Calculated properties

- Sc₃RuAl₃Sn₂ (P-62m): HISS calculated band gap Eg 0.00 eV
- (010)-oriented YScN₂ surface (C2/m), 14.9 Å film: r2SCAN meta-GGA calculated direct band gap 0.679 eV
- Ba₃Cu₂Si₄ (C2/m), Siᵢ⁰ defect, 27-atom cell, from the pure elements: DFT (PBEsol) defect formation energy 0.65 eV
- Ti₆WO₁₂ (R-3): DFT (PBEsol) C44 79.18 GPa, maximum site-projected spin moment 0.974 μB, isotropic Poisson ratio (VRH) 0.371, polycrystalline longitudinal sound velocity 6.782 km/s, aggregate shear-wave velocity VS 3.069 km/s, Debye temperature (elastic) 475.7 K
- Zr₆GaBi₂ (P-62m), Zr_Bi⁰ defect, 27-atom cell: DFT-LDA DOS within ~0.4 eV of EF 0.770 states/eV per atom
- V3Ru2Fe2, (0001) film, about 12 Å thick (on the ordered crystal's own axes), with Co for the outermost Fe: PBEsol+DMFT calculated band gap Eg 0.00 eV
- (100)-oriented La₃PtTe₂ surface (I4/mmm), 4.5 Å film: DFT (PBEsol) (remark: doubtful) DOS within ~0.2 eV of EF 1.520 states/eV per atom
- MoNiCu2 (P4mm), (110) surface, 5.5 Å film: HSE12s calculated band gap Eg 0.00 eV
- Fr₂NaAsBr₆ (Fm-3m): PBE0 calculated largest gap near EF 3.992 eV, calculated HOMO-LUMO energy gap ΔEHL 3.992 eV
- (11-20)-oriented ZnInAsSe surface (R3m), 12.5 Å film: r2SCAN+SOC electron affinity (EA) 4.08 eV
- (11-20)-oriented K₂AgAuTe₂ surface (P-6m2), 4.7 Å film: r2SCAN meta-GGA VBM depth below vacuum 4.14 eV
- (100)-oriented BaVNiAs₂ surface (I-4m2), 5.9 Å film: r2SCAN meta-GGA (remark: doubtful) electron work function 3.56 eV
- Rb3NaBe2F8 (P-3m1): r2SCAN meta-GGA lattice parameter a 5.722 Å, lattice constant c 7.453 Å; vs experiment: a = 5.805, c = 7.556 Å (diffraction)
- In₅AlP₂As₄ (P3m1), Sb_P defect (next to 3 Al and 1 In), 1 in 8: DD-RSH-CAM calculated largest gap near EF 0.827 eV, calculated HOMO-LUMO energy gap ΔEHL 0.827 eV
- LiYI₄ (P2/m), two-dimensional (2D) nanosheet, 2 layers: r2SCAN+D3(BJ) VBM depth below vacuum 6.65 eV
- (11-20)-oriented Cd₄ZnS₄Se surface (R3m), 6.1 Å film: DFT (PBEsol) electron affinity (EA) 4.07 eV
- pyrite-type PdN2 (Pa-3), neutral Li interstitial, 48-atom cell: TM calculated HOMO-LUMO energy gap ΔEHL 0.000 eV
- Ca₂Cu₄PtGe₃ (P-4m2), Pt_Ge⁰ defect (4-fold site), 30-atom cell, from the pure elements: r2SCAN meta-GGA defect formation energy -0.38 eV
- Li4H16AsP3C4O12 (P1): SCAN+rVV10 (remark: doubtful: it includes the strain energy of another functional's geometry) enthalpy of formation -1.31 eV atom⁻¹
- breyite (CaSiO3) (P-1), Se substituting for O (site 1 of 9), 1 in 36: r2SCAN meta-GGA (remark: doubtful: it includes the strain energy of another functional's geometry) substitution energy E_sub 5.13 eV
- Mg3CdZn2Se6 (Cm), neutral Se vacancy (site 6 of 6), 36-atom cell, from the pure elements: PET-OMat-S (machine-learned potential) defect formation energy 3.73 eV
- TaW2Mo (Imm2), (010) surface, 9.0 Å film: r2SCAN+SOC γ_surf 3.22 J/m2
- (010)-oriented Ir₇Rh₃ surface (C2/m), 7.6 Å film: DFT-LDA electron work function 5.39 eV
- MgHfZr₆ (P4/mmm), Zr_Hf⁰ defect, 32-atom cell, from the pure elements: DFT (PBEsol) defect formation energy 0.01 eV